Calculated properties

NbTiV2Si4 (space group Pmmm), +2% biaxial strain in the (010) plane / PBEsol / volume 13.9 A^3/atom
La2CdSn intermetallic (space group No. 38) / PBE / volume 32.5 A^3/atom
hafnium zirconium nitride HfZrN2 (space group No. 187) / PBE / volume 11.9 A^3/atom
Zr2CO (space group No. 166), at 7.5 GPa / MACE-MPA-0 (machine-learned potential) / volume 12.3 A^3/atom
HfAl intermetallic (space group No. 187) / PET-OMat-S (machine-learned potential) / volume 19.6 A^3/atom
Co5Pd intermetallic (space group No. 155), -2% uniaxial strain along [1-100] / SevenNet-0 (machine-learned potential) / volume 11.7 A^3/atom
Nb4Ta4SiCN4 (space group No. 21) / PET-MAD-S 1.6 (machine-learned potential) / volume 13.1 A^3/atom
cesium gold indium bromide Cs2AuInBr6 (space group No. 225) / PET-OMat-S (machine-learned potential) / volume 35.0 A^3/atom
scandium nitride (ScN) (space group No. 194), -1.5% biaxial strain in the (0001) plane / PBE / volume 13.3 A^3/atom; vs experimental value: unstrained ScN (Fm-3m): volume 10.94 Å³/atom (diffraction)
titanium trisulfide (TiS3) (space group No. 11), +0.75% biaxial strain in the (001) plane / PET-MAD-S 1.6+D3(BJ) (machine-learned potential) / volume 18.6 A^3/atom; vs experimental value: unstrained TiS3 (P21/m): volume 18.12 Å³/atom (293 K, diffraction)
indite (iron indium sulfide) / PET-OMat-S (machine-learned potential) / volume 21.7 A^3/atom
HfW4NbC6 (space group P3m1) / PET-MAD-S 1.6 (machine-learned potential) / volume 10.8 A^3/atom
zinc-blende gallium nitride (space group No. 216) / LAK / volume 11.8 A^3/atom; vs experimental value: GaN (P63mc): volume 11.52 Å³/atom (diffraction)
GaAuSeTe (space group No. 123) / r2SCAN / volume 22.4 A^3/atom
natisite-type lithium titanium silicate / PBEsol / volume 10.1 A^3/atom
cesium potassium tin nitride CsKSnN2 (space group No. 115) / PET-OMat-S (machine-learned potential) / volume 27.3 A^3/atom
Hf2GeSi3 (space group C2) / SevenNet-0 (machine-learned potential) / volume 16.5 A^3/atom
tantalum niobium nitride TaNb2N3 (space group No. 8), -2.4% biaxial strain in the (001) plane / PET-OMAD-S (machine-learned potential) / volume 10.3 A^3/atom
hafnium molybdenum carbide HfMoC2 (space group No. 166) / PBEsol / volume 11.0 A^3/atom
MnFe4B2P (space group I4/mcm) / CHGNet 0.3.0 (machine-learned potential) / volume 9.6 A^3/atom
MoNaSO (space group No. 160), +2% biaxial strain in the (0001) plane / PET-OMAD-S (machine-learned potential) / volume 13.7 A^3/atom
Sn2Cd2GeO8 (space group No. 12) / TPSS / volume 14.1 A^3/atom
rock-salt NaF (space group Fm-3m) / r2SCAN / volume 12.0 A^3/atom; vs experimental value: volume 12.49 Å³/atom (341 K, diffraction)
cobalt nickel silicide Co3NiSi8 (space group No. 65) / GFN1-xTB (tight binding) / volume 13.9 A^3/atom